Computed values

Task: estimate the r2SCAN+U result for MnCaP₂O₇ (space group No. 2).
Answer: calculated E_g^dir 4.77 eV

Q: What does the study of doping limits (r2SCAN+rVV10, against HSE06's band edges) give for cubic Sb₂O₃?
A: The E_CBM − E_pin for n-type doping is 0.49 eV and the E_pin(p-type) − E_VBM is 1.34 eV.

Q: What does r²SCAN give for Al₂NiCo (space group No. 123)?
A: The density is 6.16 g/cc, the formation energy ΔE_cp relative to the most competing phases is 6 meV atom⁻¹, the crystal binding energy relative to isolated atoms is 4.74 eV per atom and the electronic density of states at the Fermi level N(E_F) is 0.33 per eV per atom.

Task: estimate the PBEsol+DMFT at 600 K, paramagnetic result for FeSb₂O₆ (space group No. 136) (double counting: following, kelvin: 600).
Answer: paramagnetic DMFT band gap 0.3 eV, largest long-time local moment (z component, paramagnetic DMFT) 3.83 μ_B and largest unscreened (instantaneous) local moment along one axis within DMFT 3.86 μ_B

Task: estimate the r²SCAN result for Al₃MnHf₂ (space group No. 166).
Answer: G 99 GPa and Young's modulus E 233 GPa

Task: estimate the r²SCAN result for FeMoTa₆ (space group No. 139).
Answer: K_0 207 GPa

Q: What does r2SCAN+rVV10 give for Li₂GeO₃ (space group No. 36)?
A: The E_form is -2.16 eV per atom.

Task: estimate the HSE06 result for Pb2(PO4)I (space group P21/c).
Answer: calculated E_g^dir 3.83 eV and calculated band gap in the presence of spin-orbit coupling 3.21 eV

Task: estimate the r²SCAN result for Li3Ba3In (space group Cmcm).
Answer: atomic volume 37.7 A^3/atom

Q: What does r²SCAN give for GaFeLa₂O₆ (space group No. 14)?
A: The K_0 is 177 GPa.

Task: estimate the r²SCAN result for Pd₃Ni (space group No. 139).
Answer: largest atomic magnetic moment 1.11 μ_B, saturation magnetic polarisation J_s 0.40 T, absolute spin polarisation at the Fermi level 75 % and energy by which FM order is favored over the best competing order 33 meV per magnetic atom

Task: estimate the r2SCAN+rVV10 result for CuBaSiTe₃ (space group No. 7).
Answer: K_0 27 GPa

Task: estimate the r²SCAN result for a (3 2 1)-oriented surface of Zn₈Hg₇CaS₁₆ (space group No. 1).
Answer: specific surface energy 0.31 J/m2

In experiments on Zr (P63/mmc), the volume is 23.28 Å³/atom (diffraction).
Q: What does r²SCAN give for α-Zr (nonmagnetic calculation)?
A: The atomic volume is 23.5 A^3/atom.

Q: What does r²SCAN give for PdWTi₂ (space group No. 123)?
A: The atomic volume is 15.7 A^3/atom.

Q: What does RPBE give for the (010) surface of InSbSe (space group Pm) (remark: on (010), C next to In, O to In and Sb)?
A: The RPBE activation energy for CO₂ dissociation from the gas phase is 2.035 eV and the CO₂ dissociation TS energy (RPBE) is 2.03 eV.

Task: estimate the r²SCAN result for WNb₆Ta₂ (space group No. 2).
Answer: magnetic moment per atom 0.00 μ_B/atom

Task: estimate the PBEsol result for CoPSe (space group No. 61).
Answer: magnetic moment per atom 0.00 μ_B/atom

Task: estimate the r²SCAN result for a (2 2 1)-oriented surface of GaHo (space group No. 221).
Answer: vacuum work function 3.52 eV

Q: What does r²SCAN give for AlFe₅Si₄ (space group No. 4)?
A: The E_form is -0.26 eV per atom.

Q: What does r2SCAN+D4 give for a (3 1 1̄)-oriented surface of AsSe₂ (space group No. 12)?
A: The specific surface energy is 0.20 J/m2.

Q: What does PBEsol give for a (0 1 1)-oriented surface of NiLa₂ (space group No. 62) (nonmagnetic calculation)?
A: The specific surface energy is 0.95 J/m2.

Q: What does r²SCAN give for a (3 1 0)-oriented surface of InAg₄Li₄ (space group No. 139)?
A: The specific surface energy is 0.77 J/m2.

Task: estimate the r²SCAN result for a neutral vacant N site in Hf₂AcN₃ (space group No. 71).
Answer: change in total cell magnetization due to one vacancy 0.00 μ_B